DFT results

compound; space group; case; theory; remark; result; observed
ordered Hf0.5Zr0.5N; R-3m, #166; -; PET-OMat-S (machine-learned potential); -; total-energy difference E − E(ordered P-3m1) -10.04 meV/atom; -
MgO3Sn; C2/m, #12; -; DFT-PBE; -; theoretical smallest valence-to-conduction band gap at the same k-point 1.996 eV; -
Cs2Te3; Cmc21, #36; +1.5% shear strain between [100] and [010]; PBE+D3(BJ); -; effective mass of electrons 0.45 m0; -
Mg2O3Zn; P-3m1, #164; -3% uniaxial strain along [0001]; HSE06@PBE; -; theoretical band gap 5.17 eV; -
CSi; P3m1, #156; +1.5% biaxial strain in the (0001) plane; DFT-PBE; -; volume per atom 10.8 Å³ per atom; unstrained CSi (R3m): volume = 10.33 Å³/atom (diffraction)
In2MnSr; P4/nmm, #129; on the lattice of SrMnBi2; DFT-PBE; -; net spin moment 0.00 μ_B/atom; -
CoInNiZr2; Cmmm, #65; -0.75% biaxial strain in the (001) plane; PET-OMat-S (machine-learned potential); -; volume per atom 17.1 Å³ per atom; -
TaNbP4; Cm; -0.75% uniaxial strain along [100]; PET-OMat-S (machine-learned potential); -; volume per atom 16.2 Å³ per atom; -
cubic SrRuO3; Pm-3m; -; DFT-PBEsol; -; "density of states within about 0.2 eV of the Fermi energy 0.593 states/eV per atom; spin polarization around the Fermi energy 8.36 %; maximum site-projected spin moment 0.982 μB"; SrRuO3 (Pnma): ordered moment = 1.4 μB (for Ru, neutron powder diffraction)
TiNiCuLi; P4mm; -; MACE-MPA-0 (machine-learned potential); doubtful: it relaxed to a cell whose proportions differ from the given one's by over 8%; lowest q = 0 optical phonon frequency ν_opt (minus sign if imaginary) 105.5 cm⁻¹; -
YScGe; I4/mmm; -; DFT-PBEsol; -; theoretical band gap 0.00 eV; -
Nb2W2SSe7; P3m1; at 4 GPa; PBE+D3(BJ); -; volume change -6.148 %; -
GeNbSi3W; Cm, #8; -; DFT-PBEsol; -; density of states within about 0.2 eV of the Fermi energy 0.260 states/eV per atom; -
O5VW; Pmn21, #31; -; MACE-MPA-0 (machine-learned potential); without LO-TO splitting; highest phonon wavenumber at q = 0 (without LO–TO splitting) 821 cm⁻¹; -
Al2NP; P3m1, #156; +2% biaxial strain in the (0001) plane; DFT-PBEsol; -; lowest q = 0 optical phonon frequency ν_opt (minus sign if imaginary) 146.4 cm⁻¹; -
ordered CuI0.25Cl0.75; P-43m, #215; -3% biaxial strain in the (111) plane; WC; -; theoretical smallest valence-to-conduction band gap at the same k-point 0.557 eV; -